Computed values

crystal	space group	measured	method	remark	E_form [eV/atom]
rhombohedral Pb2CGe	R3m	-	PET-MAD-S 1.6 (machine-learned potential)	-	0.97
MgGeN2	P3m1	-	PET-MAD-S 1.6 (machine-learned potential)	-	-0.54
ScGaZnO4	Imma	-	SevenNet-0 (machine-learned potential)	-	-2.35
HfCr2	P63/mmc	-	PET-OMat-S (machine-learned potential)	-	-0.10
orthorhombic BiNaSe2	Imma	-	PET-OMat-S (machine-learned potential)	-	-0.67
tetragonal SMoO6	P4/mmm	-	GGA-PBE	-	-0.88
cubic TlCsBr3	Pm-3m	-	SevenNet-0 (machine-learned potential)	-	-1.24
orthorhombic titanium orthosilicate	Imm2	-	TPSS	-	-2.93
hexagonal ordered W0.5Mo0.5Te2	P-6m2	-	rVV10	-	-0.08
monoclinic Mn3PbO7	P21/m	-	PBE+U	-	-1.72
rhombohedral Bi2V2SrO7	R32	-	PBE+U	-	-2.17
tetragonal ZnHg2S2Se	I-4m2	-	GGA-PBEsol	-	-0.36
orthorhombic Au3Ag5Sb4	Pmm2	-	GGA-PBEsol	-	0.05
monoclinic Ag2PNS4	Cm	-	PBE+D3(BJ)	-	0.17
tetragonal NbHfO4	P4/mmm	-	MACE-MPA-0 (machine-learned potential)	-	-3.04
trigonal Ge3Sb4	P31c	-	r²SCAN	-	0.22
hexagonal Ni6BSi2	P-62m	-	LDA	doubtful: it includes the strain energy of another functional's geometry	-0.55
orthorhombic ordered Zn0.75Cd0.25S0.75Se0.25	Amm2	-	LDA	-	-0.78
orthorhombic NiPtFeCr	Pmm2	-	SevenNet-0 (machine-learned potential)	-	-0.13
hexagonal ordered Hf0.5Zr0.5N	P-6m2	-	GGA-PBEsol	doubtful: it includes the strain energy of another functional's geometry	-2.12
Cs3Ni2F7	I4/mmm	-	PBE+U	-	-2.65
hexagonal Na6SiO	P-6m2	-	SevenNet-l3i5 (machine-learned potential)	-	-0.19
monoclinic CuTi	C2/m	CuTi (P4/nmm): formation enthalpy -22.2 kJ/mol, or -0.115 eV/atom (powder, calorimetry)	LDA	doubtful: it includes the strain energy of another functional's geometry	0.06
hexagonal Ga2CuInO4	P-6m2	-	GGA-PBEsol	-	-1.47